Simulation summary

CsCuTe in Cmcm / PBE / density 4.19 g/cm3 / energy relative to competing phases 55 meV atom⁻¹ / atomisation energy per atom 2.76 eV per atom
Bi₂TaO₅F in Pc, #7 / r²SCAN / atomic volume 13.6 Å3/atom
InAlTeO₆ in P312, #149 / r²SCAN / atomic volume 11.1 Å3/atom
Cd₂(CO₃)(SeO₃) in P2₁/m, #11 / HSE06 / calculated minimum vertical gap between the valence and conduction bands 4.85 eV
LiRuRhSb in P4/nmm, no spin / r²SCAN / bulk modulus B 173 GPa
TlCdF₃ in I4/mcm, #140 / HSE06 / calculated bandgap energy 4.86 eV
Os₂Sb₃AsTe₂ in P1̄, #2 / r2SCAN+rVV10 / magnetization M 0.00 μB per atom
EuMgSiO4 in I-4 / r²SCAN / site magnetic moment (max.) 6.82 μB / magnetisation μ_0M 0.85 T / min(E_non-FM) − E_FM 1 meV per magnetic atom
Sr₃Mn₂O₅(OH)₂ in C2, #5 / r2SCAN+rVV10 / magnetization M 0.00 μB per atom
Sr(NO₂)₂ in P1̄, #2 / HSE06 / atomic volume 17.4 Å3/atom
Ba₃Re₂O₇ in I4/mmm, #139, transition: Néel / PBE linear response / Weiss temperature from linear-response exchange parameters -753 K / energy width of the spin-wave dispersion from a linear-response (LR) calculation 343 meV / spin-wave velocity (linear response) 131.8 km/s
W₂MnFe₃ in P6₃/mmc, #194 / r²SCAN / anisotropy field μ0H_A (self-consistent r2SCAN) -149.8 T / dimensionless magnetic hardness calculated self-consistently with r²SCAN 0.00 / upper bound on the magnetic energy product calculated self-consistently with r²SCAN 0 kJ/m³ / magnetization μ_0M (r2SCAN) 0.33 T
IrTeI in P4₂/mmc, #131 / r2SCAN+rVV10 / formation enthalpy -0.19 eV per atom
ThSiO4 in I41/amd / r²SCAN / density 6.65 g/cm3 / energy relative to competing phases -19 meV atom⁻¹ / atomisation energy per atom 7.29 eV per atom; vs expt.: density 6.7 g/cm³ (tetragonal, 298 K)
CaLu₂Ag₂S₅ in C2/m, #12 / HSE06 / calculated bandgap energy 2.38 eV
PbNiBr₆ in P4₂/m, #84 / r2SCAN+rVV10 / density 5.42 g/cm3 / energy relative to competing phases 92 meV atom⁻¹ / atomisation energy per atom 2.68 eV per atom
MnPd₃ in Fm3̄m, #225 / r²SCAN / magnetization M 0.00 μB per atom
BaLaSbO in P4/nmm, #129 / r2SCAN+rVV10 / density 6.00 g/cm3 / energy relative to competing phases 58 meV atom⁻¹ / atomisation energy per atom 5.34 eV per atom / density of states at the Fermi energy 0.15 per eV per atom
BaCu₂ThTe₄ in C2/m, #12 / HSEsol / calculated minimum vertical gap between the valence and conduction bands 1.62 eV / density 6.34 g/cm3 / energy relative to competing phases 46 meV atom⁻¹
CaPb₂TeO₆ in P2₁/c, #14 / HSE06 / calculated bandgap energy 4.17 eV
CdF₂ in P4₂/mnm, #136 / HSE06 / formation enthalpy -2.31 eV per atom; vs expt.: CdF2 (Fm-3m): formation enthalpy -700 kJ/mol (298 K, thermochemical tables)
PbHg₃Br₅ in I4/mmm, #139 / HSE06 / calculated minimum vertical gap between the valence and conduction bands 3.25 eV
Mn₂TcO₄ in Imma, #74 / r2SCAN+U / site magnetic moment (max.) 4.15 μB / magnetisation μ_0M 0.97 T / min(E_non-FM) − E_FM -123.9 meV per magnetic atom
Cs5K2Pb8 in R-3m / r²SCAN / formation enthalpy -0.34 eV per atom